First-principles data

crystal	space group	method	mean atomic volume [A^3/atom]	experiment
CuGaSnS₄	Imma, orthorhombic	r²SCAN+rVV10	19.1	-
pyrite-type plumbic oxide	-	DFT-r2SCAN	12.9	PbO2 (P42/mnm): volume = 13.88 Å³/atom (diffraction)
alpha-ThSi2-type lanthanum digermanide	-	DFT-r2SCAN	24.1	-
Ca₄Ni₃In₁₆	Pmm2, orthorhombic	DFT-r2SCAN	23.3	-
ScSe₃	Cmcm, orthorhombic	optB86b-vdW	21.1	-
Ti₃Al₂O	P4₁32, cubic	DFT-r2SCAN	13.6	-
CaGaP	Pnma, orthorhombic	r²SCAN+rVV10	21.5	-
Be₂PN₃	Cmc2₁, orthorhombic	DFT-r2SCAN	7.8	-
Tl₂ZnSnS₄	I4̄2m, tetragonal	r²SCAN+rVV10	24.3	-
brookite titanium(IV) oxide	Pbca, orthorhombic	DFT-HSE06	10.6	volume = 10.72 Å³/atom (diffraction)
Sr₂AgIn₃	P3m1, trigonal	DFT-r2SCAN	29.4	-
VFe	Fd-3m	DFT-r2SCAN	12.9	VFe (Pm-3m): volume = 12.32 Å³/atom (diffraction)
CaMgPd	Pnma, orthorhombic	DFT-r2SCAN	22.4	-
magnesium tellurite molybdate	P2₁2₁2, orthorhombic	r²SCAN+rVV10	12.9	volume = 13.12 Å³/atom (296 K, diffraction)
β-MgMoO4	C2/m	r²SCAN+rVV10	13.2	volume = 13.23 Å³/atom (293 K, diffraction)
MnRh	Pm-3m	DFT-r2SCAN	13.9	volume = 14.10 Å³/atom (diffraction)